Crystal	Symmetry	System	Method	V/N [A^3/atom]	experimental value
Ga2Al2SbPAs2	Aem2	-1.5% biaxial strain in the (010) plane	DFT (PBEsol)	23.1	-
zinc-blende BP	F-43m	-	r2SCAN meta-GGA	11.7	volume = 11.77 Å³/atom (diffraction)
Tl2Co2B2O7	P-31c	-	PBE+U	13.7	-
V2CO	R-3m	+1% biaxial strain in the (0001) plane	DFT (PBEsol)	9.2	-
hexagonal close-packed niobium metal	-	-	DFT-LDA	17.7	Nb (Im-3m): volume = 18.07 Å³/atom (diffraction)
Bi2Se3	Pnma	-0.8% biaxial strain in the (010) plane	PBE+D3(BJ)	27.2	unstrained Bi2Se3 (Pnma): volume = 28.11 Å³/atom (diffraction)
ScInN2	R-3m	-	LAK	12.3	-
Pb3CdSeTe3	Pmmm	-3.6% uniaxial strain along [010]	DFT (PBE)	31.7	-